[r²SCAN0] Tl4Ca3O9 (space group Cm): calculated band gap = 2.6 eV
[r2SCAN] CuInTe2 (space group I-42d): calculated band gap = 0.4 eV [measured: band gap 0.95 eV]
[HSE06] Cd4ZnO5 (space group Cmc21): calculated band gap = 1.3 eV [measured: Cd0.8Zn0.2O (alloy, Fm-3m): optical gap 2.52 eV (film, Optical gap)]
[G0W0 with spin-orbit coupling] Ba3ZnO4 (space group Cmc21): calculated band gap = 4.6 eV
[HSE06] MgGaON (space group Pca21): calculated band gap = 3.4 eV
[an optimally tuned hybrid with spin-orbit coupling] rutile-type zirconium(IV) oxide: calculated band gap = 5.8 eV [measured: ZrO2 (phase not stated): band gap 5.8 eV]
[DD-r²SCANH with spin-orbit coupling] KSrNb2O6F (space group Imma): calculated band gap = 5.1 eV
[r²SCAN0] ScNb2O6 (space group P21/c): calculated band gap = 1.8 eV
[HSE06] Ag25Bi3O18 (space group P-3): calculated band gap = 1.1 eV
[HSE06] Ca3Al2O6 (C3A) (space group R3c): calculated band gap = 5.6 eV
[r2SCAN] MnNiSi (space group P63/mmc): calculated band gap = 0.0 eV
[HSE06] MgSO4 (anhydrous magnesium sulfate) (space group Cmcm): calculated band gap = 7.9 eV
[HSE06] AlAsO3 (aluminium arsenite) (space group Pnma): calculated band gap = 4.8 eV
[r2SCAN] Y3Pd2In3 (space group P-62m): calculated band gap = 0.0 eV
[HSE06] Cd(NH2)I (space group Pnma): calculated band gap = 3.6 eV
[G0W0 with spin-orbit coupling] Y2TiO5 (space group Pnma): calculated band gap = 4.2 eV
[HSE06] ScAsS (space group Pnma): calculated band gap = 0.5 eV
[HSE06] Tm2CO (space group C2/c) (remark: 4f levels left out): calculated band gap = 0.1 eV
[HSE06] BaPt2O6 (space group P-31m): calculated band gap = 0.0 eV
[HSE06] PbSn3Se4 (space group Pm): calculated band gap = 1.0 eV
[GW (G₀W₀@r²SCAN)] BaTe4O9 (space group C2/c), start: r²SCAN: calculated band gap = 5.0 eV
[r²SCANh] AgGaSnS4 (space group I-4): calculated band gap = 2.6 eV
[HSE06+D3] WNCl3 (tungsten(VI) nitride chloride) (space group P-1): calculated band gap = 3.0 eV
[HSE06] Cu2MgIn2S5 (space group Cm): calculated band gap = 1.3 eV
[r2SCAN] TaVB3 (space group Cmcm): calculated band gap = 0.0 eV
[DD-RSH-CAM with spin-orbit coupling] SrBi2O4 (space group C2/m): calculated band gap = 4.4 eV
[GW (G₀W₀@r²SCAN)] Sr2NbN3 (space group C2/c), start: r²SCAN: calculated band gap = 3.5 eV
[r2SCAN] ScTiN (space group Pmc21): calculated band gap = 0.0 eV
[HSEsol] double perovskite Sr2AlTaO6 (space group Fm-3m): calculated band gap = 5.2 eV
[r²SCANh] GaTa3O9 (space group Pmc21): calculated band gap = 4.2 eV
[HSE06] Cu2SiTe3 (space group Cmc21): calculated band gap = 0.9 eV
[HSE06] BaInGeF (space group P3m1): calculated band gap = 0.8 eV